Within r²SCAN, perovskite CaTcO3 is found to have a cell volume per atom of 11.6 Å^3/atom. Measurements on it find a volume of 11.53 Å³/atom (4 K, diffraction).
Within r²SCAN, MgCdZnO3 (space group Cm, monoclinic) is found to have a magnetization M of 0.00 μB per atom.
Within r²SCAN, V2TcCo3Si2 (space group Pn-3m, cubic) is found to have a theoretical density of 7.66 g/cc, an energy above the lowest-energy combination of other phases of 36 meV per atom, a cohesive energy (E_coh) of 5.35 eV/atom and a DOS(E_F) of 0.49 per eV per atom.
The (111) surface plane of ordered Be2GaGe1.5Si0.5N5 (space group C2, monoclinic) was studied in r²SCAN (remark: may be polar), where its surface energy γ equals 2.54 J m-2.
Within PBEsol+DMFT at 600 K with a fixed double counting, paramagnetic, V3CS2 (space group R-3m, rhombohedral) (double counting: fixed, bands: pbesol, kelvin: 600) is found to have a paramagnetic DMFT band gap of 0.0 eV, a DMFT mass renormalization of 1.38, a Sommerfeld coefficient γ per formula unit from DMFT of 15.9 mJ/(mol K²), a max. long-lived local moment m_z (DMFT, PM phase) of 0.49 Bohr magnetons and a largest equal-time local moment along one axis in DMFT of 1.94 Bohr magnetons.
Within r²SCAN+rVV10, niobium triselenide (NbSe3) (space group P21/m, monoclinic) (ISPIN = 1) is found to have a formation energy per atom of -0.80 eV/atom.
FeNi2Al3As2 (space group Pc) was studied in r²SCAN, where its formation energy per atom equals -0.17 eV/atom.
Within r²SCAN+rVV10, CoTiW2S6 (space group P63/mcm, hexagonal) is found to have a formation energy per atom of -0.98 eV/atom.
LiNiMnRuO6 (space group R3, rhombohedral) was studied in r²SCAN+U, where its site magnetic moment (max.) equals 2.60 Bohr magnetons, its magnetisation μ_0M equals 0.48 T and its energy change from FM to the most stable non-FM ordering equals -105 meV per magnetic atom.
CoPtGa2O6 (space group Ibca) was studied in HSE06, where its formation energy per atom equals -1.43 eV/atom.
Within r²SCAN, TiGa3Si2 (space group Cmmm, orthorhombic) is found to have a theoretical density of 5.13 g/cc, an energy above the lowest-energy combination of other phases of 54 meV per atom, a cohesive energy (E_coh) of 3.98 eV/atom and a DOS(E_F) of 0.27 per eV per atom.
Y6ZnGe2S14 (space group P3, trigonal) was studied in HSE06, where its magnetization M equals 0.00 μB per atom.
rhodium monoboride (RhB) (space group I41md, tetragonal) was studied in r²SCAN, where its magnetization M equals 0.00 μB per atom.
The (02-21) surface plane of PaSc3OsPt3Sb4 (space group R3m, rhombohedral) was studied in r²SCAN, where its surface energy γ equals 1.40 J m-2.
NiCuAuSe (space group Immm, orthorhombic) was studied in r²SCAN+rVV10, where its cell volume per atom equals 15.5 Å^3/atom.
V2SiO4 (space group Imma, orthorhombic) was studied in the RPA on the spins' coupling (on r²SCAN+U's orbitals), where its E_AFM − E_FM (RPA) equals -244 meV per magnetic atom.
Ba3Mn2Sc2Si2O5 (space group I4/mmm) was studied in r²SCAN, where its cell volume per atom equals 17.9 Å^3/atom.
Within derived from AFQMC on cohesion (with the RPA's size correction), lithium niobate-type zinc metagermanate is found to have a correlation part of the cohesive energy of 1.96 eV/atom.
Within r²SCAN+U, NiCr2ZrO6 (space group Pc, monoclinic) is found to have a cell volume per atom of 10.1 Å^3/atom.
Within r²SCAN, Rh2Si3Bi (space group Pm, monoclinic) is found to have a theoretical density of 7.69 g/cc, an energy above the lowest-energy combination of other phases of 65 meV per atom, a cohesive energy (E_coh) of 5.04 eV/atom and a DOS(E_F) of 0.22 per eV per atom.
Pt3RhO5 (space group P1) was studied in r²SCAN, where its site magnetic moment (max.) equals 0.75 Bohr magnetons, its magnetisation μ_0M equals 0.00 T, its abs((N_↑ − N_↓)/(N_↑ + N_↓)) at E_F equals 0.00 % and its energy change from FM to the most stable non-FM ordering equals -5 meV per magnetic atom.
CaFe2O3 (space group Pmmn, orthorhombic) was studied in r²SCAN+U, where its bulk elastic modulus equals 81 GPa.
K3InAs2 (space group Ibam) was studied in r²SCAN+rVV10, where its bulk elastic modulus equals 19 GPa.
In3NbS6 (space group Imm2, orthorhombic) was studied in r²SCAN+rVV10, where its cell volume per atom equals 22.6 Å^3/atom.